First-principles data

crystal	symmetry	case	method	remark	result	experimental value
W$_{2}$La$_{2}$O$_{9}$	P-1	Gd$_\text{La}$ (site 1 of 2), 1 out of 4	SCAN+rVV10	-	theoretical largest gap near E$_{F}$ 3.334 eV; theoretical energy gap between occupied and unoccupied states 3.334 eV	-
Pt$_{4}$S$_{5}$Te$_{3}$	Pm	-	HSE06+D3(BJ)	-	DOS within ~0.4 eV of E$_{F}$ 0.137 states/eV per atom	-
ZrRb$_{2}$Cl$_{4}$Br$_{2}$	C2/m	In$_\text{Zr}$, 1 out of 4	r2SCAN+D3(BJ)	-	substitution energy 5.7 eV	-
IrTaSi	Pnma	(001) surface, 3.6 Å thin film	PBEsol	-	surface energy per unit area 2.9 J m⁻²	-
Mn$_{3}$Si	Fm-3m	Zn$_\text{Mn}$ (next to 8 Mn), 1 out of 24	PBEsol+DMFT	-	maximum PM-phase persistent d-shell moment 2.397 Bohr magnetons; maximum instantaneous local moment of a d shell 2.821 Bohr magnetons	-
MnPd2Sn	Fm-3m	-	r2SCAN+rVV10	-	V/N 16 Å3/atom	volume 16.25 Å³/atom (diffraction)
Cd3HgZn2Te6	Pm	Sb substituting for Te (next to 1 Cd and 3 Zn), 1 in 12	M11-L	-	theoretical largest gap near E$_{F}$ 1.577 eV; theoretical energy gap between occupied and unoccupied states 0.000 eV	-
NbAl2Co	Fmmm	-	r2SCAN	-	DOS within ~0.4 eV of E$_{F}$ 0.549 states/eV per atom; spin polarisation of the electronic states near the Fermi level -48.05 %; largest on-site spin moment 2.153 Bohr magnetons; E$_{mix}$ (ref. NbAl$_{3}$ and NbCo$_{3}$, both I4/mmm) 152.3 meV/atom	-
Al$_{2}$W$_{3}$Nb$_{3}$	R32	-	rev-vdW-DF2	doubtful: it includes the strain energy of another functional's geometry	ΔE$_{f}$ -0.1 eV atom⁻¹	-
RuFeIr3	C2/m	(001) surface, 10.2 Å film	r2SCAN	doubtful	theoretical band-gap energy 0.0 eV	-
Po	R-3m	(10-10) surface, 12.4 Å film	HSE06	-	theoretical band-gap energy 0.0 eV	bulk Po (β, simple rhombohedral, R-3m): band gap 0 eV (metallic, no gap)
GaInAsSb	Cm	(010) surface, 4.3 Å thin film	r2SCAN	-	VBM depth below vacuum 5.2 eV	-
AlCuCoIr	F-43m	(110) surface, 4.1 Å thin film	optPBE-vdW	-	theoretical band-gap energy 0.0 eV	-
Ge3Si	P21/m	(010) surface, 11.8 Å film, hydrogen-capped	HSE06	-	theoretical band-gap energy 1.5 eV	-
HgCd$_{2}$Se$_{2}$Te	P3m1	(11-20) surface, 8.8 Å thin film	PBEsol	-	VBM depth below vacuum 5.4 eV	-
Nb$_{3}$TaAs$_{2}$P$_{2}$	Cm	-	r2SCAN	-	V/N 17 Å3/atom	-
V$_{2}$O$_{3}$	C2/m	(001) surface, 12.9 Å thin film	r2SCAN	-	workfunction 3.5 eV	V2O3 (R-3c): work function 4.9 eV (photoemission spectroscopy)
Ru4RhAl5	-	(110) film, about 9 Å thick ({310} on the underlying cubic axes), with Pt for the outermost Al	rev-vdW-DF2	-	DOS within ~0.2 eV of E$_{F}$ 1.025 states/eV per atom	-
AlCo$_{2}$Ir	P4/mmm	(110) surface, 3.7 Å thin film	PBEsol	-	surface energy per unit area 2.7 J m⁻²	-
AgIr$_{2}$Mg$_{3}$	-	(110) slab, film thickness ~11 Å, plane indexed on the ordered lattice, Au replacing the outermost Ag atoms	HSE06	doubtful: the k-mesh, or the interpolation on it, may be too coarse	workfunction 4.3 eV	-
AgSr$_{8}$	I4/mmm	(100) surface, 20.5 Å thin film	r2SCAN+SOC	doubtful: it includes the strain energy of another functional's geometry	surface energy per unit area 0.3 J m⁻²	-
half-Heusler MgLiN	-	(110) surface, 3.5 Å thin film	LDA	-	electron affinity 2.4 eV	-
Cs2Cd2SnTe4	C2/m	(010) surface, 7.0 Å film	HSE06	-	average distance from each atom to its closest neighbor 2.996 angstrom; distance between the top and bottom atomic planes of the slab 6.900 angstrom; smallest interatomic separation 2.661 angstrom	-
Ca3CuIn3Si2	P31m	neutral Si-on-In antisite, 27-atom cell, from the pure elements	r2SCAN	-	defect formation enthalpy ΔH$_{f}$ 0.7 eV	-